We ran hybrid DFT (HSE06) on AgCuHgSnSe4 in I-4, No. 82 and found that its calculated bandgap is 0.27 eV.

We ran hybrid DFT (HSE06) on Y2GaSbO7 in Imma, No. 74 and found that its calculated bandgap is 4.35 eV.

We ran hybrid DFT (HSE06) on Tl4Mg3MnF12 in Im-3m, No. 229 and found that its calculated bandgap is 4.94 eV.

When CsCrP2TeS6 in C2, No. 5 is calculated with hybrid DFT (HSE06), the calculated bandgap is 2.64 eV.

When CoSe in Pmmn, No. 59 is calculated with hybrid DFT (HSE06), the calculated bandgap is 0.68 eV.

We ran hybrid DFT (HSE06) on Cs3Sc(AsO4)2 in P-3m1, No. 164 and found that its calculated bandgap is 5.85 eV.

When Co(OH)F in R3m, No. 160 is calculated with hybrid DFT (HSE06), the calculated bandgap is 4.42 eV.

When C8H18N3S3V in P21 is calculated with hybrid DFT (HSE06), the calculated bandgap is 3.17 eV.

When RbFeCr2O8 in Pnma is calculated with hybrid DFT (HSE06), the calculated bandgap is 3.32 eV.

We ran hybrid DFT (HSE06) on LaSiAs3 in Pna2_1, No. 33 and found that its calculated bandgap is 0.35 eV.

We ran hybrid DFT (HSE06) on NiAl2GeO6 in R3, No. 146 and found that its calculated bandgap is 5.47 eV.

When Zn2TaN3 in Cmc21 is calculated with hybrid DFT (HSE06), the calculated bandgap is 3.51 eV. Experimentally, Zn2TaN3 (alloy, P63mc) has a band gap of 2.4 eV (film, UV-Vis absorption).

When ordered ScSe0.5S0.5 in R-3m, No. 166 is calculated with DFT (r2SCAN), the calculated bandgap is 0.00 eV.

We ran hybrid DFT (HSE06) on Pd2RhS2 in Ibam and found that its calculated bandgap is 0.00 eV.

When Li4ZrF8 in Pnma is calculated with hybrid DFT (HSE06), the calculated bandgap is 8.52 eV.

When CsMnO4 in Pnma, No. 62 is calculated with hybrid DFT (HSE06), the calculated bandgap is 3.51 eV.

We ran hybrid DFT (HSE06) on zircon-type TbAsO4 (remark: 4f levels left out) and found that its calculated bandgap is 6.08 eV.

We ran hybrid DFT (HSE06) on ordered Cs0.5Li0.5ZnCl3 in C2/c, No. 15 and found that its calculated bandgap is 5.61 eV.

We ran DFT (r2SCAN) on HfRhPtIn in I-4m2, No. 119 and found that its calculated bandgap is 0.00 eV.

When Zr6Ir2N in P2_1/c, No. 14 is calculated with DFT (r2SCAN), the calculated bandgap is 0.00 eV.

We ran hybrid DFT (HSE06) on TaS2Br in Cmcm and found that its calculated bandgap is 1.12 eV.

We ran hybrid DFT (HSE06) on Na3RhH4 in Cmcm, No. 63 and found that its calculated bandgap is 1.50 eV.

We ran DFT (r2SCAN) on CrNi6Al in P4/mmm, No. 123 and found that its calculated bandgap is 0.00 eV.

When Y6BiAs3P2 in C2/m, No. 12 is calculated with hybrid DFT (HSE06), the calculated bandgap is 0.00 eV.

When PdCr2Ta4Se12 in C2/m, No. 12 is calculated with r²SCAN+rVV10, the calculated bandgap is 0.00 eV.

We ran r²SCAN+rVV10 on ethylene glycol (C2H6O2) and found that its calculated bandgap is 6.12 eV.

We ran hybrid DFT (HSE06) on K2LiPaTe4 in P2/m, No. 10 and found that its calculated bandgap is 1.67 eV.

We ran hybrid DFT (HSE06) on Pb4Y3BiO14 in R-3m, No. 166 and found that its calculated bandgap is 2.47 eV.

When Cs2Cd2O3 in P2_1/c, No. 14 is calculated with hybrid DFT (HSE06), the calculated bandgap is 2.12 eV.

When Ag5CuF6 in P-1 is calculated with hybrid DFT (HSE06), the calculated bandgap is 0.00 eV.

We ran hybrid DFT (HSE06) on C12H10BrCuN6 in P-1 and found that its calculated bandgap is 2.44 eV.

When LaCoIr2Ga4 in R-3m, No. 166 is calculated with DFT (r2SCAN), the calculated bandgap is 0.00 eV.